## ordered In0.5Ga0.5P (space group Pmn2_1, No. 31), (001) in-plane biaxial strain of -1.5%
GGA-PBEsol results
calculated smallest direct gap: 0.755 eV
experiment: unstrained In0.5Ga0.5P (alloy, F-43m): band gap = 1.9 eV (295 K)

## MgZnAl4O8 (space group F-43m, No. 216), +3.6% (001) biaxial strain, out-of-plane dimension fixed
GGA-PBEsol results
E_strain: 30.92 meV atom⁻¹
half-trace of the in-plane stress tensor (compression negative): 13.45 GPa

## MoWO5 (space group Amm2)
r²SCAN results
magnetic moment: 0.16 μ_B/atom

## ZrW2TiSi4 (space group Pm, No. 6), (001) in-plane biaxial strain of -0.75%
WC results
calculated energy band gap: 0.00 eV